Ta6V2Pd intermetallic [Immm, No. 71] was studied in BEEF-vdW, where its V/N equals 17.0 A^3/atom.

Ga5AlN3As3 [P3m1, No. 156] (+2.4% biaxial strain parallel to (0001)) was studied in DFT-HSE06, where its density of states N(E) averaged over approximately E_F ± 0.4 eV equals 0.064 states/eV per atom.

Within DFT (LDA), Mn3Si2Te6 [P-31c] (at 6 GPa) (remark: not the ground state) is found to have a net magnetic moment μ of 0.79 Bohr magnetons per atom.

Ge3SiC4 [P-6m2, No. 187] (under uniaxial strain of +2% in the [11-20] direction) was studied in rev-vdW-DF2, where its m_e* equals 0.36 m_0.

Within BLYP, Sr2VGeO6 [Fm-3m] (+1.5% shear strain between [001] and [110]) is found to have a density of states N(E) averaged over approximately E_F ± 0.2 eV of 0.431 states/eV per atom, a spin polarisation near the Fermi level of 100 % and a maximum local spin moment of 0.980 μ_B.

AgZnInTe3 [Cm] was studied in MACE-MPA-0 (machine-learned potential), where its compression modulus equals 38 GPa.

AgCuGa2Te3Se [P1] (P1 order with 67% unlike pairs) was studied in DFT-PBEsol, where its V/N equals 26.8 A^3/atom.

In the lab, HgTe (F-43m) at ambient pressure shows a volume of 33.85 Å³/atom (diffraction). Within WC, rock-salt HgTe [Fm-3m, No. 225] (pressure: 3 GPa) is found to have a V/N of 26.0 A^3/atom.

Bi2InS4I [C2/m, No. 12] was studied in r2SCAN50, where its computed E_gap equals 4.27 eV.

Al3B4P5As2 [Imm2] (+1.5% biaxial strain in the (010) plane) was studied in DFT-r2SCAN, where its strain-induced change in total energy equals 6.201 meV atom⁻¹ and its average of the two in-plane principal stresses (tension taken as positive) equals 4.197 GPa.

VCo6Ge (vanadium cobalt germanide) [P4/mmm, No. 123] (-1.5% biaxial strain parallel to (001)) was studied in optB86b-vdW+SOC, where its density of states N(E) averaged over approximately E_F ± 0.2 eV equals 1.248 states/eV per atom, its maximum local spin moment equals 1.335 μ_B and its max. abs. orbital moment on a single atom equals 0.103 μ_B.

Within DFT-r2SCAN, Zr2MoSi2 [C2/m] is found to have a θ_D from the mean sound velocity of 480.1 K.